DFT-PBE run on ZrMoCN (R3m) finished: V/N = 11.4 Å³ per atom
DFT-PBE run on elemental silver finished: Poisson's ratio ν_H in the Hill approximation = 0.358, longitudinal wave speed c_L in a polycrystal = 3.627 km/s, polycrystalline transverse sound velocity = 1.708 km/s, θ_D from the mean sound velocity = 219.2 K; vs experiment: Poisson's ratio = 0.37 (fcc), longitudinal speed of sound = 3650 m/s, or 3.65 km/s (298 K), transverse speed of sound = 1610 m/s, or 1.61 km/s (298 K), Debye temperature = 225 K (compiled low-temperature limit)
DFT-PBEsol run on CCoTS (Fmm2) finished: V/N = 18.6 Å³ per atom; vs experiment: Cu2CoSnS4 (I-42m): volume = 19.63 Å³/atom (diffraction)
GFN1-xTB (tight binding) run on Al3InP4 (P-43m), +1% biaxial strain in the (001) plane finished: strain energy per atom = 1.248 meV atom⁻¹, average in-plane normal stress (+ tensile, − compressive) = 0.875 GPa
PBE+D3(BJ) run on hafnium pentatelluride (Cmcm), +1% biaxial strain parallel to (010) finished: strain energy per atom = 1.669 meV atom⁻¹, average in-plane normal stress (+ tensile, − compressive) = 1.004 GPa
revTPSS run on LiLaPbP2 (Pmmm), +1.5% uniaxial strain along [100] finished: average DOS within approximately ±0.2 eV of the Fermi level = 0.287 states/eV per atom
GW (G₀W₀@LDA) run on Sn2SSe3 (Pm) finished: calculated E_g = 0.88 eV
r2SCAN+rVV10 run on L12 Ru3Nb, at a pressure of 5 GPa finished: V/N = 14.2 Å³ per atom
PBE+D3(BJ) run on HgMgI4 (P-4m2), +0.75% biaxial strain parallel to (001) finished: cell parameter a = 4.387 angstrom, c lattice constant = 12.48 angstrom, mass per unit volume = 5.063 g/cm³, average nearest-neighbor distance = 2.792 angstrom, minimum first-shell coordination distance d_min of I = 2.748 angstrom, maximum first-shell bond length around iodine = 2.835 angstrom
PET-OMat-S (machine-learned potential) run on CaCuGeSe3 (P-6) finished: ΔE_f = -0.51 eV per atom
PBE+D3(BJ) run on Hf2SSeTe2 (P3m1), P3m1 order with 30% unlike pairs finished: average DOS within approximately ±0.4 eV of the Fermi level = 0.246 states/eV per atom, total energy minus that of the P3m1 configuration in which 20% of pairs are unlike = 3.143 meV atom⁻¹
DFT-PBEsol run on Si2CN4 (Aea2), -2% biaxial strain parallel to (001) (remark: doubtful) finished: hole effective mass (harmonic mean over directions) = 2.333 m_e
r2SCAN+rVV10 run on MnPbI4 (R-3m) finished: total magnetic moment per atom = 0.83 μ_B/atom
DFT (LDA) run on MoTiS4 (P-6m2), at a pressure of 4 GPa finished: V/N = 16.3 Å³ per atom
DFT-PBEsol run on rutile-type nickel(II) fluoride, -1.6% biaxial strain parallel to (001) finished: V/N = 10.7 Å³ per atom; vs experiment: unstrained NiF2 (P42/mnm): volume = 11.11 Å³/atom (diffraction)
DFT (r2SCAN) run on VZr3N4 (Cmmm) finished: total magnetic moment per atom = 0.03 μ_B/atom
DFT (LDA) run on iron (I4/mmm) (remark: doubtful) finished: total magnetic moment per atom = 0.00 μ_B/atom; vs experiment: Fe (bct, I4/mmm): saturation moment per atom = 2.2 μB (40 K, 0.8 nm film on MgO(001), Au capped, polarised neutron reflection)
PBEsol+D3(BJ) run on AgO (I41/a) (remark: doubtful: the gap is so narrow that the bands may be crossed or inverted) finished: calculated E_g = 0.07 eV; vs experiment: AgO (P21/c): band gap = 1.1 eV (upper end of a quoted experimental range)
PW91 run on MoTe2, sheet, +4.5% uniaxial strain in its plane, at right angles to a shortest lattice vector finished: IP = 4.97 eV
DFT-PBE run on eta-Sn4Au (Ccce), +0.8% biaxial strain parallel to (010) finished: V/N = 26.2 Å³ per atom; vs experiment: unstrained Sn4Au (Aea2): volume = 24.84 Å³/atom (diffraction)
DFT-PBE run on BiLiS2 (R-3m) finished: V/N = 21.9 Å³ per atom
PET-OMat-S (machine-learned potential) run on PtLi2 (P63/mmc) finished: elastic constant C11 = 102.6 GPa, elastic constant C12 = 51.56 GPa, elastic constant C13 = 14.63 GPa, elastic constant C33 = 122.7 GPa, elastic constant C44 = -0.61 GPa
HSE06@PBE run on Ge2InTaO6 (P4/mmm) finished: calculated direct band gap = 2.931 eV
DFT (r2SCAN) run on Ta2AsP (Imm2) finished: cell parameter a = 3.365 angstrom, b = 3.401 angstrom, c lattice constant = 11.58 angstrom, mass per unit volume = 11.72 g/cm³, average nearest-neighbor distance = 2.551 angstrom, minimum first-shell coordination distance d_min of As = 2.601 angstrom